crystal & space group & case & experiment & functional & remark & result \\
\hline
Ge$_{2}$Sc$_{2}$Te$_{5}$ & P$\bar{3}$m1, #164 & (0001) in-plane biaxial strain of +1.2% & - & rev-vdW-DF2 & - & mean atomic volume 29 Å^3/atom \\
hexagonal WO3 & P6/mmm & - & WO3 (P6/mmm): band gap 2.81 eV (nanostructure, UV-vis diffuse reflectance) & HSE06@PBE & - & calculated E$_{g}$ 2.2 eV \\
CaNbO$_{6}$PbSn & F$\bar{4}$3m, #216 & - & - & SevenNet-0 (machine-learned potential) & without LO-TO splitting & highest-frequency Γ mode without LO–TO splitting 755 cm^-1 \\
InGa3As4 & Amm2 & +3% biaxial strain in the (001) plane & - & r2SCAN meta-GGA & without LO-TO splitting & highest-frequency Γ mode without LO–TO splitting 243 cm^-1 \\
CdMg$_{2}$S$_{5}$Zn$_{2}$ & Imm2, #44 & - & - & MACE-MPA-0 (machine-learned potential) & - & lowest optical-branch frequency at the BZ center (negative for an imaginary mode) 47.10 cm^-1 \\
HfO$_{4}$Ti & Pc, #7 & +1.5% axial strain along [001] at fixed cross-section & HfO4Ti (orthorhombic, Pbcn): optical gap 3.42 eV (film, as deposited, indirect allowed transition, XPS Hf:Ti 0.48:0.52, optical absorption) & LAK & - & calculated E$_{g}$ 3.7 eV \\
BiCo$_{3}$InS$_{2}$ & R$\bar{3}$m, #166 & (0001) plane strained biaxially by +3%, remaining dimensions unchanged & - & DFT (PBEsol) & - & electronic DOS in a window of about ±0.2 eV centered on the Fermi energy 0.509 states/eV per atom; spin polarization around the Fermi energy 29.05 %; highest spin magnetic moment among all atomic sites 0.314 Bohr magnetons; elastic strain energy 20.18 meV per atom; average in-plane stress (tensile positive) 6.541 GPa \\
In7P6As & Imm2 & -1% uniaxial strain along [001] & - & DFT (PBE) & - & elastic strain energy 0.495 meV per atom; uniaxial stress (+ tensile, − compressive) -0.556 GPa \\
SbNb2AsO10 & Pm & +3.6% biaxial strain in the (001) plane, other dimensions held & - & r2SCAN meta-GGA & - & average in-plane stress (tensile positive) 11.33 GPa \\
Ta3NbS8 & - & sheet, +3% biaxial strain in its plane & - & DFT (PBEsol) & without LO-TO splitting & highest-frequency Γ mode without LO–TO splitting 386 cm^-1 \\
Ca$_{2}$CoDySb$_{3}$ & Pnma, #62 & - & - & DFT (PBE) & - & unit-cell parameter a 12.37 Å; cell length b 4.477 Å; c 13.95 Å \\
LaBiAl2O6 & I-42m & +3.6% biaxial strain in the (001) plane, other dimensions held & - & SCAN & - & calculated min. direct gap 2.654 eV \\
K2NaAlF6 & Fm-3m & -2.25% biaxial strain in the (111) plane & - & DFT-LDA & - & calculated min. direct gap 7.567 eV \\
aluminate sodalite Al$_{6}$Cd$_{4}$O$_{12}$S & - & - & - & SevenNet-l3i5+D3(BJ) (machine-learned potential) & - & Hill shear modulus 31.87 GPa; Young's modulus (Voigt–Reuss–Hill average) 86.52 GPa; elastic modulus C$_{11}$ 135.9 GPa; elastic modulus C$_{12}$ 83.70 GPa; elastic modulus C$_{44}$ 36.43 GPa; Poisson's ratio (Voigt–Reuss–Hill average) 0.357 \\
Ca$_{4}$O$_{5}$Zn & I4/mmm, #139 & +3% [001] uniaxial strain & - & DFT (PBE) & - & mean atomic volume 14 Å^3/atom \\
GePd$_{6}$Si$_{2}$ & P$\bar{6}$2m, #189 & - & - & MACE-MPA-0 (machine-learned potential) & - & elastic modulus C$_{44}$ 83.12 GPa; Poisson's ratio (Voigt–Reuss–Hill average) 0.382; polycrystalline longitudinal sound velocity 4.835 km/s; isotropic aggregate V$_{S}$ 2.115 km/s; Debye temperature from elastic constants 289.4 K \\